PET-MAD-S 1.6+D3(BJ) (machine-learned potential) predicts that Ba2SrCa3As6 in R32 has a mean atomic volume of 29.9 A^3/atom.
SevenNet-l3i5 (machine-learned potential) predicts that BiMgSrH in P4/nmm has a mean atomic volume of 25.1 A^3/atom.
rev-vdW-DF2 gives AuHgPd2Sc2 in Amm2 a mean atomic volume of 18.0 A^3/atom.
MACE-MPA-0 (machine-learned potential) predicts that SnMgPbS3 in P3m1 has a mean atomic volume of 23.4 A^3/atom.
r2SCAN meta-GGA gives Ga2AlPAs2 in I-4m2 a mean atomic volume of 21.9 A^3/atom.
MACE-MPA-0+D3(BJ) (machine-learned potential) predicts that Ga3AlNAs3 in Pm (+0.5% biaxial strain in the (001) plane) has a mean atomic volume of 19.2 A^3/atom.
DFT (PBEsol) gives In5PAsSb3 in R3m a mean atomic volume of 31.4 A^3/atom.
r2SCAN meta-GGA gives Ru3Nb2Hf in P4/mmm a mean atomic volume of 16.1 A^3/atom.
PET-OMat-S (machine-learned potential) predicts that Al3Ag5 in P4/mmm (remark: doubtful: it relaxed to a cell whose proportions differ from the given one's by over 8%) has a mean atomic volume of 16.9 A^3/atom.
DFT (PBEsol) predicts that PtSi2 in Pnnm has a mean atomic volume of 15.8 A^3/atom.
LAK predicts that cassiterite (SnO2) (+1.6% uniaxial strain along [110]) has a mean atomic volume of 12.4 A^3/atom. Experiment gives unstrained SnO2 (P42/mnm) a volume of 11.92 Å³/atom (diffraction).
r2SCAN+rVV10 predicts that Ag2MgSiS4 in I-4 has a mean atomic volume of 21.4 A^3/atom.
HSE06 hybrid DFT predicts that Ga3Nb in I4/mmm has a mean atomic volume of 15.7 A^3/atom. Experimentally, Ga3Nb (I4/mmm) has a volume of 15.65 Å³/atom (293 K, diffraction).
mBEEF predicts that AlCuNi2 in I4/mmm (+0.5% biaxial strain in the (001) plane) has a mean atomic volume of 11.2 A^3/atom.
HSEsol gives CrTa5 in C2/m a mean atomic volume of 16.7 A^3/atom.
r2SCAN meta-GGA predicts that In3Zn3Pt2PdZr3 in Imm2 (at 5 GPa) has a mean atomic volume of 17.3 A^3/atom.
PET-OMat-S (machine-learned potential) gives Mo2NbTi in Pm a mean atomic volume of 16.5 A^3/atom.
HISS+SOC predicts that YScC in P2/m (+2.4% uniaxial strain along [010]) has a mean atomic volume of 20.6 A^3/atom.
HSE06 hybrid DFT predicts that ZrHfGe2As2 in P4mm has a mean atomic volume of 18.5 A^3/atom.
r2SCAN+SOC gives SrCaCl4 in Cmmm a mean atomic volume of 31.0 A^3/atom.
r2SCAN meta-GGA gives chalcopyrite SnMgP2 a mean atomic volume of 24.9 A^3/atom.
rev-vdW-DF2 gives Ta2Hf in P-6m2 a mean atomic volume of 19.2 A^3/atom.
r2SCAN+D3(BJ)-ATM+SOC gives GeTiO4 in Cc (+1% biaxial strain in the (100) plane) a mean atomic volume of 19.2 A^3/atom.
r2SCAN+SOC predicts that NbTaC in P31m has a mean atomic volume of 13.9 A^3/atom.
PBEsol+D3(BJ) predicts that ordered Sr0.75Ca0.25O in Cmmm has a mean atomic volume of 15.6 A^3/atom.
DFT (PBEsol) gives ordered Sc0.75Al0.25N in Pm-3m (+4.5% biaxial strain in the (001) plane) a mean atomic volume of 11.3 A^3/atom.
DFT (PBEsol) predicts that Ti6PdSb2 in P-62m has a mean atomic volume of 17.6 A^3/atom.
DFT (PBEsol) gives Ga2AlAs3 in P3m1 (+2.4% biaxial strain in the (0001) plane) a mean atomic volume of 23.6 A^3/atom.
r2SCAN+SOC gives Ga2In2Ba in I4/mmm (at 6 GPa) a mean atomic volume of 23.4 A^3/atom.
r2SCAN-L predicts that AuNi2 in Fd-3m has a mean atomic volume of 13.0 A^3/atom.
r2SCAN+D3(BJ) predicts that ordered SrS0.25Se0.75 in P4/mmm has a mean atomic volume of 29.5 A^3/atom.
r2SCAN+D3(BJ) predicts that Hf3Se2 in I4/mmm has a mean atomic volume of 21.0 A^3/atom.